We ran HSE on tetragonal LaZn4Ag2 (I4/mmm) and found that its density of states within about 0.2 eV of the Fermi energy is 0.272 states/eV per atom.

We ran LDA on L10 iron platinum (P4/mmm) and found that its density of states within about 0.2 eV of the Fermi energy is 0.677 states/eV per atom, its avg. Fermi velocity v_F is 4.783 10⁵ m/s, its spin polarization near the Fermi level is -25.07 % and its maximum site-projected spin moment is 2.776 Bohr magnetons. Measurements on it find an ordered moment of 2.8 μB (for Fe, by neutron diffraction, on a bulk sample).

When Pt2NiGa (P4/mmm) (+6.75% shear strain between [001] and [100]) is calculated with optB88-vdW, the density of states within about 0.2 eV of the Fermi energy is 0.857 states/eV per atom, the avg. Fermi velocity v_F is 2.774 10⁵ m/s, the spin polarization near the Fermi level is -15.02 %, the maximum site-projected spin moment is 0.360 Bohr magnetons, the ΔE vs. the undeformed cell is 16.75 meV/atom and the shearing stress (τ) is 5.505 GPa.

When orthorhombic TaWMo2 (Cmmm) is calculated with optB86b-vdW, the density of states within about 0.2 eV of the Fermi energy is 0.438 states/eV per atom and the avg. Fermi velocity v_F is 7.273 10⁵ m/s.

We ran HSE on Ru3CuAl2 (P4/mmm) and found that its density of states within about 0.2 eV of the Fermi energy is 0.806 states/eV per atom.

When CdPt5As (P4/mmm) (on the lattice of CdPt5P) is calculated with optB86b-vdW, the density of states within about 0.2 eV of the Fermi energy is 0.455 states/eV per atom.

When L10 NiFe (P4/mmm) (under +3.6% shear between [001] and [100]) is calculated with HSE, the density of states within about 0.2 eV of the Fermi energy is 0.273 states/eV per atom, the spin polarization near the Fermi level is -21.91 %, the maximum site-projected spin moment is 3.426 Bohr magnetons, the ΔE vs. the undeformed cell is 3.964 meV/atom and the shearing stress (τ) is 3.071 GPa. As measured, unstrained Fe0.5Ni0.5 (alloy, Fm-3m) has an ordered moment of 2.6 μB (for Fe, neutron diffraction and magnetometry).

When tetragonal Au2In3Sn (P-4m2) is calculated with LDA, the density of states within about 0.2 eV of the Fermi energy is 0.296 states/eV per atom.

We ran r2SCAN+D3(BJ)+SOC on tetragonal MoSiSb (I4mm) and found that its density of states within about 0.2 eV of the Fermi energy is 0.457 states/eV per atom and its avg. Fermi velocity v_F is 6.601 10⁵ m/s.

We ran r²SCAN on tetragonal YAu3Ge (P4mm) and found that its density of states within about 0.2 eV of the Fermi energy is 0.416 states/eV per atom, its intraband plasma frequency ω_p (isotropic average) is 5.136 eV, its ħω_p,ab is 5.052 eV, its bare c-axis plasma frequency ω_p,c is 5.301 eV, its orientationally averaged ρλ figure of merit is 13.65 10⁻¹⁶ Ω m² and its basal-plane ρλ is 14.03 10⁻¹⁶ Ω m².

When fluorite-type cobalt disilicide (+2% biaxial strain in (111), no Poisson relaxation) is calculated with r2SCAN+rVV10, the density of states within about 0.2 eV of the Fermi energy is 0.338 states/eV per atom, the avg. Fermi velocity v_F is 7.573 10⁵ m/s, the intraband plasma frequency ω_p (isotropic average) is 6.395 eV, the ħω_p,ab is 6.377 eV, the bare c-axis plasma frequency ω_p,c is 6.430 eV and the orientationally averaged ρλ figure of merit is 9.525 10⁻¹⁶ Ω m². Experiment gives unstrained CoSi2 (Fm-3m) a plasma energy of 5.8 eV (optical).

When NiAs-type SnCu is calculated with LDA, the density of states within about 0.2 eV of the Fermi energy is 0.320 states/eV per atom and the avg. Fermi velocity v_F is 11.71 10⁵ m/s.